## intermetallic Ru5Rh in Pmm2, +2% isotropic strain within the (001) plane
PBE results
volume: 14.2 Å³/atom

## NdNiAs (neodymium nickel arsenide) in P6_3/mmc
PBE results
volume: 19.8 Å³/atom

## ScCu2GaO4 (scandium copper gallium oxide) in P-3m1, -3% isotropic strain within the (0001) plane
PBE results
volume: 11.7 Å³/atom

## ordered Mg0.5Zn0.5SiN2 in Pc, +2% isotropic strain within the (001) plane
PBE results
volume: 11.0 Å³/atom

## InN in F-43m
MACE-MPA-0 (machine-learned potential) results
volume: 16.2 Å³/atom
measured: InN (P63mc): volume 15.39 Å³/atom (diffraction)

## NaYbS2 in R-3m
r²SCAN results
volume: 21.6 Å³/atom
measured: volume 21.68 Å³/atom (293 K, diffraction)

## intermetallic V2MnNi in P4/mmm
PBEsol results
volume: 11.6 Å³/atom

## willemite-II Si3N4, -1% isotropic strain within the (111) plane
SevenNet-l3i5+D3(BJ) (machine-learned potential) results
volume: 9.4 Å³/atom
measured: unstrained Si3N4 (P63/m): volume 10.39 Å³/atom (150 K, diffraction)

## PtSi3P2 in P1
PBE results
volume: 17.4 Å³/atom

## intermetallic IrRuNiAl3 in P3m1
PBEsol results
volume: 12.8 Å³/atom

## BaCu2O2 (barium copper oxide) in I4_1/amd
PBE results
volume: 17.2 Å³/atom
measured: volume 16.48 Å³/atom (diffraction)

## ordered SnReS3.5Se0.5 in P3m1, +2% isotropic strain within the (0001) plane
PBE+D3(BJ) results
volume: 20.6 Å³/atom

## Ga5Al2P2As5 in R3m, +3% [1-100] uniaxial strain
PBE results
volume: 23.2 Å³/atom

## Cs2SnI6 double perovskite, +1% [111] uniaxial strain
PBE results
volume: 48.8 Å³/atom
measured: unstrained Cs2SnI6 (Fm-3m): volume 43.67 Å³/atom (293 K, diffraction)

## BiTlSe2 (bismuth thallium selenide) in R-3m
PET-OMat-S (machine-learned potential) results
volume: 30.7 Å³/atom

## GaAl2As3 (gallium aluminum arsenide) in P3m1
PET-OMat-S+D3(BJ) (machine-learned potential) results
volume: 22.8 Å³/atom

## Ag2YInS4 (silver yttrium indium sulfide) in I-4
LDA results
volume: 24.0 Å³/atom

## ordered Sn0.25Ge0.375Si0.375 in Cm, +1.2% [100] uniaxial strain
PBEsol results
volume: 24.5 Å³/atom

## ordered CdSe0.25Te0.75 in R3m, +1% isotropic strain within the (10-10) plane
PBEsol results
volume: 33.0 Å³/atom

## Co2Ni3Si10 (cobalt nickel silicide) in I4/mmm, -1.5% isotropic strain within the (001) plane
PBE results
volume: 12.8 Å³/atom

## ordered LiTa0.5Nb0.5O3 in P4/m, pressure: 8 GPa
PBEsol results
volume: 10.8 Å³/atom

## Pb5HgSe5Te in P3m1
LDA results
volume: 33.2 Å³/atom

## Co3NiSi8 (cobalt nickel silicide) in Pm-3m
LAK results
volume: 12.8 Å³/atom

## BaNiSTe in Pmm2
PET-OMat-S (machine-learned potential) results
volume: 26.3 Å³/atom